Simulation summary

We ran HSE06@PBE on ordered Cd0.5Hg0.5S0.5Te0.5 in P2, monoclinic (+3% equibiaxial strain in (100)) and found that its theoretical energy gap is 0.9 eV.

We ran TASK on half-Heusler ZnLiN and found that its theoretical energy gap is 1.5 eV. In the lab, it shows a band gap of 1.91 eV (at an unstated temperature).

When 4H-Si (ε_biax = +3% in the (11-20) plane, all other strains zero) is calculated with PBE0, the theoretical energy gap is 1.7 eV. In experiments on Si (Fd-3m), the band gap is 1.12 eV (298 K, undoped).

When NaBiSn2O6 in P4/mmm is calculated with HSE06, the theoretical energy gap is 3.5 eV.

When ordered Mg0.5Zn0.5O in P3m1, trigonal (-1% equibiaxial strain in (0001)) is calculated with HSE06@PBE, the theoretical energy gap is 3.5 eV. Measurements on Mg0.5Zn0.5O (alloy) find a band gap of 4.5 eV (film).

When ordered In0.25Ga0.25Al0.5As0.75Sb0.25 in P2_1, monoclinic (4.5 GPa) is calculated with LDA, the theoretical energy gap is 0.8 eV.

We ran HSE06@PBE on ordered MoSe0.5Te1.5 in P3m1, trigonal (under uniaxial strain of -1% in the [11-20] direction) and found that its theoretical energy gap is 0.9 eV.

When Pd3Rb2Te4 in Fddd, orthorhombic is calculated with PBE, the theoretical energy gap is 0.5 eV.